Computed values

[r2SCAN+rVV10] SO₃ (sulfur trioxide) (P4̄2₁c), at p = 3 GPa: theoretical smallest direct gap = 6.276 eV
[HSE] PtI₂Br (C2/c): theoretical smallest direct gap = 1.058 eV
[GLLB-SC] SnZrS₂Se₂ (P3m1), +2.4% (0001) biaxial strain: theoretical smallest direct gap = 2.105 eV
[HSE] Y₄S₃O₄ (Amm2): theoretical smallest direct gap = 3.227 eV
[r2SCAN+D3(BJ)] C₄O₂S₄ (P2₁/c), at p = 1.5 GPa: theoretical smallest direct gap = 2.647 eV
[GW (G₀W₀@PBEsol)] Ag3AsS4 (I-42m): theoretical smallest direct gap = 1.165 eV
[B3LYP] In₃LiSb₂Te₂ (P4̄m2): theoretical smallest direct gap = 1.262 eV
[GW (G₀W₀@r2SCAN)] SnCdK₂Br₆ (R3): theoretical smallest direct gap = 3.823 eV
[r2SCAN0] Hf₂CN₄ (P3̄m1), +3% biaxial strain parallel to (0001), zero out-of-plane strain: theoretical smallest direct gap = 4.554 eV
[HSE06+D3(BJ)] C₃H₉ISn (P2₁/m), at p = 3 GPa: theoretical smallest direct gap = 4.666 eV
[HSE06+D3(BJ)] Se₃Te₂ (Cc): theoretical smallest direct gap = 1.613 eV, hole mass (harmonic mean over directions) = 0.757 m_e; vs experimental value: Te0.4Se0.6 (alloy, P3121): band gap = 1.25 eV (film, transmittance and reflectance)
[HSE] CdMgSeTe (R3m), +2% (101̄0) biaxial strain: theoretical smallest direct gap = 1.586 eV, energy relative to the unstrained cell = 4.813 meV/atom, mean in-plane stress, positive in tension = 1.306 GPa
[r²SCAN] Cd₅OTe₄ (I4̄m2), ε_[001] = -1.2%, uniaxial: theoretical smallest direct gap = 0.929 eV
[HSE06+D3(BJ)] AsS (arsenic monosulfide) (P3̄m1): theoretical smallest direct gap = 0.374 eV
[PBEsol+D3(BJ)] chalcopyrite copper aluminum disulfide, -2% (110) biaxial strain: theoretical smallest direct gap = 1.788 eV; vs experimental value: unstrained CuAlS2 (chalcopyrite, I-42d): band gap = 3.49 eV
[ωB97X] Cu2CdSiTe4 (Ama2): theoretical smallest direct gap = 5.305 eV
[r2SCAN+D3(BJ)] Ga₅In₃Se₅S₃ (P3m1), -0.75% (0001) biaxial strain: theoretical smallest direct gap = 1.407 eV
[GW (G₀W₀@PBEsol)] InOBr (indium oxybromide) (Pmmn), same cell size and shape as TlOBr: theoretical smallest direct gap = 3.524 eV
[GW (G₀W₀@r2SCAN)] AsNi₂GaO₆ (R3), same cell size and shape as SbNi₂GaO₆: theoretical smallest direct gap = 2.016 eV
[rSCAN] In₃Ru (P4₂/mnm), +3% (110) biaxial strain: theoretical smallest direct gap = 0.446 eV
[HSE06+D3(BJ)] C₃₈H₄₀Cl₆N₆O₂S₂ (P1̄), at p = 1 GPa: theoretical smallest direct gap = 1.007 eV, hole mass (harmonic mean over directions) = 0.851 m_e
[N12] C14H14N4S6 (P-1): theoretical smallest direct gap = 0.376 eV
[evGW0@PBEsol] Tl₅Br₄I (C2/m): theoretical smallest direct gap = 3.230 eV
[HSE06+D3] Ga₈TeSe₄S₃ (P3m1): theoretical smallest direct gap = 1.107 eV